Computed values

As measured, TiN (Fm-3m) has a plasma energy of 7 eV. PW91 gives rock-salt TiN [Fm3̄m, #225] an average DOS within approximately ±0.2 eV of the Fermi level of 0.432 states/eV per atom, a mean carrier speed at the Fermi energy of 6.896 10⁵ m/s, a ħω_p (directional average) of 7.620 eV and a direction-averaged resistivity scaling figure of merit (ρ0λ) of 6.060 10⁻¹⁶ Ω m².
DFT (PBEsol) gives RhIn3 [Pm-3m] (remark: doubtful) an average DOS within approximately ±0.2 eV of the Fermi level of 0.667 states/eV per atom.
DFT (PBE) gives NbZr2CN2 [P3m1] an average DOS within approximately ±0.2 eV of the Fermi level of 0.323 states/eV per atom.
DFT (PBE) gives tetragonal WCu₂Pt [P4/mmm, #123] an average DOS within approximately ±0.2 eV of the Fermi level of 1.205 states/eV per atom and a mean carrier speed at the Fermi energy of 2.701 10⁵ m/s.
hybrid DFT (HSE06) gives KLiS [P4/nmm] a calculated E_gap of 4.2 eV.
DFT (PBEsol) gives tetragonal Hf₂TiTaN₄ [I4̄m2, #119] a C33 of 673.0 GPa, a C44 of 120.9 GPa, a Voigt-Reuss-Hill Poisson ratio ν_VRH of 0.263, an aggregate compressional wave velocity VP of 6.524 km s⁻¹, a S-wave velocity of the polycrystalline material of 3.701 km s⁻¹ and a Debye temperature from elastic constants of 556.3 K.
DFT (PBEsol) predicts that tetragonal KLiSe [P4/nmm, #129] (biaxially strained by +0.75% in the (110) plane) has an εzz (z normal to the (110) plane) of -0.367 %.
DFT (LDA) gives trigonal Ru₂IrNi [P3m1, #156] a V/N of 13 Å³/atom.
DFT (PBEsol) gives tetragonal Sb₃AlP₄ [P4̄m2, #115] a density ρ of 4.235 g/cm3, an average nearest-neighbour interatomic distance of 2.538 Å, an a of 3.815 Å, a unit-cell parameter c of 13.91 Å and a ⟨dNN⟩ (Sb site, 4-fold coordination) of 2.665 Å.
PET-OMAD-S (machine-learned potential) gives tetragonal LaRh₂Si₂ [I4/mmm, #139] an isotropic shear modulus μ (Hill approximation) of 75.08 GPa, a Young's modulus (Voigt–Reuss–Hill average) of 189.2 GPa, a C11 of 224.2 GPa, a C12 of 113.0 GPa, a C13 of 90.18 GPa and a C33 of 167.4 GPa.
In experiments on TiC (Fm-3m) at ambient pressure, the volume is 10.13 Å³/atom (diffraction). MEAM (force field) gives cubic TiC (external pressure of 9 GPa) a V/N of 10 Å³/atom.
DFT (LDA) gives tetragonal Pb₂SnS₂Se [I4/mmm, #139] a frequency of the lowest Γ-point optical mode (negative values denote imaginary frequencies) of 30.62 cm⁻¹.
Measurements on BN (F-43m) find a volume of 5.91 Å³/atom (diffraction). rVV10 gives hexagonal BN [P6̄m2, #187] (relaxed from P6̄m2) a V/N of 9 Å³/atom.
Measurements on W (Im-3m) find a Poisson's ratio of 0.28 (polycrystal, 295 K), a longitudinal speed of sound of 5410 m/s, a transverse speed of sound of 2890 m/s (298 K, annealed) and a Debye temperature of 405 K (calorimetric, from specific heat at very low temperatures). DFT (PBEsol) predicts that bcc W has a frequency of the highest optical mode at Γ in the computed cell of 181.2 cm⁻¹, a Voigt-Reuss-Hill Poisson ratio ν_VRH of 0.292, an aggregate compressional wave velocity VP of 5.252 km s⁻¹, a S-wave velocity of the polycrystalline material of 2.845 km s⁻¹ and a Debye temperature from elastic constants of 377.3 K.
DFT (LDA) predicts that tetragonal TiTaSi₂ [P4/mmm, #123] (keeping the TiTaAl₂ lattice) has an average DOS within approximately ±0.2 eV of the Fermi level of 0.662 states/eV per atom.
Experiment gives ZrSiO4 (I41/amd) a C33 of 490 GPa (zircon, single crystal, set iii of three), a C44 of 113.6 GPa (ultrasonic pulse superposition and phase comparison), a Poisson's ratio of 0.25 (zircon, 298 K), a longitudinal speed of sound of 8.935 km/s (zircon, single crystal, 298 K, Hill average from single-crystal elastic constants, ultrasonic pulse), a transverse speed of sound of 4.828 km/s (zircon, single crystal, 298 K, Hill average from single-crystal elastic constants, ultrasonic pulse) and a Debye temperature of 718 K (single crystal, from elastic constants, mean sound speed from measured single-crystal elastic constants). DFT (PBEsol) gives ZrSiO4 [I41/amd] a C33 of 465.4 GPa, a C44 of 103.8 GPa, a Voigt-Reuss-Hill Poisson ratio ν_VRH of 0.301, an aggregate compressional wave velocity VP of 8.761 km s⁻¹, a S-wave velocity of the polycrystalline material of 4.678 km s⁻¹ and a Debye temperature from elastic constants of 701.1 K.